Simulation summary

v2-sregTM predicts that Lu₂CoCuO₆ [R3̄] has a largest spin moment on one atom of 0.787 μB.
rev-vdW-DF2 predicts that wurtzite manganese sulfide (90° spiral magnetic order) has a largest spin moment on one atom of 4.211 μB and an energy relative to the parallel start of -116.3 meV per Mn atom. In the lab, MnS (wurtzite, P63mc) shows an ordered moment of 5 μB (for Mn).
DFT-LDA predicts that FeB [Pnma] (spins up-up-down-down) has a largest spin moment on one atom of 0.008 μB. Experimentally, FeB (Pnma) has an ordered moment of 1.1 μB (for Fe, 4 K, magnetisation).
PBEsol+U predicts that defect chalcopyrite manganese gallium selenide (↑↓↑↓ spin order) has a largest spin moment on one atom of 4.345 μB and an energy relative to the parallel start of -3.535 meV per Mn atom. Experiment gives MnGa2Se4 (I-4) an ordered moment of 4.8 μB (for Mn, neutron powder diffraction at 4.2 and 3 K).
optB88-vdW predicts that manganese hexafluorotitanate [Fm3̄m] (-1% isotropic strain within the (111) plane) has a largest spin moment on one atom of 4.532 μB.
DFT-LDA predicts that α-TiCl3 [R-3] has a largest spin moment on one atom of 0.874 μB.
LAK gives MnN₂Se₂ [P3̄m1] (+3% isotropic strain within the (0001) plane) a largest spin moment on one atom of 3.527 μB.
DFT (PBEsol) predicts that MnCu₂SeO₆ [R3] (in the MnCu₂TeO₆ lattice) has a largest spin moment on one atom of 2.166 μB.
WC gives MoSbF₆ [R3̄] a largest spin moment on one atom of 1.683 μB.
DFT-LDA predicts that C₁₀H₈Cl₂CuI₂N₂ [P1̄] (+1.5% uniaxial strain parallel to [100]) has a largest spin moment on one atom of 0.492 μB.
HISS predicts that Ni4S [I-42m] (on the lattice of Pd4S) has a largest spin moment on one atom of 0.822 μB.
DFT (r2SCAN) gives cubic perovskite cesium manganese chloride (+1.5% isotropic strain within the (001) plane) a largest spin moment on one atom of 4.363 μB.